DFT results

In the lab, CsAu (Pm-3m) shows a volume of 38.60 Å³/atom (293 K, diffraction). Within MACE-MPA-0 (machine-learned potential), intermetallic CsAu (space group Pm-3m) is found to have a mean atomic volume of 42.1 Å^3/atom.
Experiment gives unstrained SrGaSiH (P3m1) a volume of 19.00 Å³/atom (diffraction). Within DFT-PBEsol, SrGaSiH (space group P3m1) (under biaxial strain of +3.6% in the (0001) plane) is found to have a mean atomic volume of 18.8 Å^3/atom.
Experiment gives unstrained SiO2 (P3221) a volume of 13.03 Å³/atom (diffraction). β-cristobalite SiO2 (space group I-42d) (under biaxial strain of -3% in the (001) plane) was studied in PET-OMAD-S (machine-learned potential), where its mean atomic volume equals 14.5 Å^3/atom.
As measured, unstrained Zr2N2S (P-3m1) has a volume of 14.43 Å³/atom (diffraction). Within DFT-PBEsol, Zr2N2S (space group P-3m1) (under biaxial strain of -1.5% in the (0001) plane) is found to have a mean atomic volume of 14.0 Å^3/atom.
In the lab, CsCl (Fm-3m) shows a volume of 43.24 Å³/atom (diffraction). Within PET-OMAD-S (machine-learned potential), rock-salt CsCl (space group Fm-3m) is found to have a mean atomic volume of 40.9 Å^3/atom.
Within DFT (LDA), intermetallic Ru3Pt (space group P-6m2) is found to have a mean atomic volume of 13.6 Å^3/atom.
When Mo (Im-3m) at ambient pressure is measured, the volume is 15.58 Å³/atom (diffraction). bcc Mo (pressurized to 5 GPa) was studied in DFT (LDA), where its mean atomic volume equals 14.9 Å^3/atom.
In experiments on SrAu2Si2 (I4/mmm), the volume is 19.36 Å³/atom (diffraction). Within DFT-PBEsol, SrAu2Si2 (strontium gold silicide) (space group I4/mmm) is found to have a mean atomic volume of 19.4 Å^3/atom.
As measured, AuGa2 (Fm-3m) has a volume of 18.57 Å³/atom (diffraction). Within DFT-r2SCAN, fluorite-type AuGa2 is found to have a mean atomic volume of 18.9 Å^3/atom.
In experiments on YIn3 (Pm-3m), the volume is 24.33 Å³/atom (diffraction). AuCu3-type YIn3 (space group Pm-3m) was studied in PET-MAD-S 1.6 (machine-learned potential), where its mean atomic volume equals 24.5 Å^3/atom.
In experiments on Si (Fd-3m) at ambient pressure, the volume is 20.02 Å³/atom (diffraction). hexagonal diamond Si (space group P63/mmc) (pressurized to 4 GPa) was studied in PET-MAD-S 1.6 (machine-learned potential), where its mean atomic volume equals 19.4 Å^3/atom.
intermetallic Ag2Ga3 (space group P-3m1) was studied in DFT-PBEsol, where its mean atomic volume equals 18.3 Å^3/atom.
In experiments on TiCu (P4/nmm), the volume is 14.22 Å³/atom (diffraction). gamma-TiCu (space group P4/nmm) was studied in EAM (force field), where its mean atomic volume equals 14.8 Å^3/atom.
Measurements on unstrained Mg2Si (Fm-3m) find a volume of 21.22 Å³/atom (diffraction). Within DFT-PBE, Mg2Si (space group Fm-3m) (+2.4% uniaxial strain along [111]) is found to have a mean atomic volume of 21.8 Å^3/atom.
In the lab, unstrained Re (P63/mmc) shows a volume of 14.71 Å³/atom (diffraction). hcp Re (space group P63/mmc) (under biaxial strain of +1.2% in the (0001) plane) was studied in DFT-PBE, where its mean atomic volume equals 15.2 Å^3/atom.
Measurements on Rb (Im-3m) at ambient pressure find a volume of 88.70 Å³/atom (90 K, diffraction). Within AM05, bcc Rb (pressurized to 4.5 GPa) is found to have a mean atomic volume of 50.7 Å^3/atom.